crystal  symmetry  case  observed  functional  remark  result
rhombohedral TlSrSe2  #166  no spin  -  r2SCAN+rVV10  -  formation energy -1.22 eV/atom
K2B11C  I4mm  -  -  r2SCAN meta-GGA  -  volume 10.3 Å³/atom
tetragonal KPt2P  #129  -  -  r2SCAN meta-GGA  -  calculated band gap 0.00 eV
Li7CuFe2O10  C2  -  -  r2SCAN meta-GGA  -  formation energy -1.74 eV/atom
Cs2ScBr5  P4/mmm  -  -  r2SCAN+rVV10  -  formation energy -2.04 eV/atom
rhombohedral RbIn2SbO6  #148  -  -  r2SCAN meta-GGA  -  bulk modulus 53 GPa
tetragonal K2TlInTe4  #82  -  -  HSE06 hybrid DFT  -  formation energy -0.69 eV/atom
tetragonal Ba2MgS2F2  #119  -  -  r2SCAN meta-GGA  -  volume 22.7 Å³/atom
tetragonal potassium niobate  -  -  KNbO3 (distorted perovskite, Amm2): density 4.62 g/cm³  r2SCAN meta-GGA  -  density 4.60 g/cm³; cohesive energy 5.94 eV/atom
RhSiP  Pmn21  -  -  r2SCAN meta-GGA  -  density 5.99 g/cm³; energy above competing phases 123 meV/atom; cohesive energy 5.07 eV/atom; states at Fermi level 0.18 per eV per atom
SiP2O7  P63/m  -  SiP2O7 (P21/c): volume 10.88 Å³/atom (diffraction)  GGA-PBE  -  volume 12.0 Å³/atom
monoclinic TaRu  #10  -  TaRu (L1_0, P4/mmm): density 14.83 g/cm³  GGA-PBE  -  density 14.64 g/cm³; energy above competing phases -74 meV/atom; cohesive energy 7.77 eV/atom; states at Fermi level 0.84 per eV per atom
hexagonal La3ZrSb5  #193  -  -  GGA-PBE  -  volume 28.8 Å³/atom
orthorhombic LaIrC2  #38  -  -  r2SCAN meta-GGA  -  formation energy -0.39 eV/atom
Mg2NiH4  Fd-3m  no spin  -  r2SCAN meta-GGA  -  formation energy 0.06 eV/atom
cubic ammonium chloride  #216  -  -  GGA-PBE  -  calculated band gap 5.11 eV
RuBi4Br2  C2/m  -  -  r2SCAN+rVV10  -  density 8.28 g/cm³; energy above competing phases -19 meV/atom; cohesive energy 3.16 eV/atom
MgZr2In4Sn  I4/mmm  -  -  r2SCAN meta-GGA  -  bulk modulus 79 GPa
Ca2SiB2O7  C2/c  -  -  G0W0 with the Bethe-Salpeter equation (from r2SCAN)  estimated for the indirect exciton, with the direct one at 7.40 eV  calculated optical gap by G0W0 and the Bethe-Salpeter equation 7.27 eV
tetragonal stannous fluoride  #107  -  -  optB86b-vdW  -  net magnetic moment 0.00 μB/atom
orthorhombic K2MgSn  #63  -  -  HSE06 under pressure (with r2SCAN's cells and pressures)  -  HSE06 gap's slope with the logarithm of the volume -2.37 eV; least direct HSE06 gap's slope with the logarithm of the volume -1.85 eV
orthorhombic CeOs2B2  #70  -  -  GGA-PBE  -  bulk modulus 199 GPa
tetragonal Na2PbP4O12  #140  -  -  DD-r2SCANH with spin-orbit coupling  -  excess of the least direct gap over the band gap by DD-r2SCANH 0.00 eV
monoclinic UO2(O2)·4H2O  #15  -  formation enthalpy -2394.8 kJ/mol for UO4(H2O)4 (single crystal, 298.15 K)  r2SCAN meta-GGA  -  formation energy -1.48 eV/atom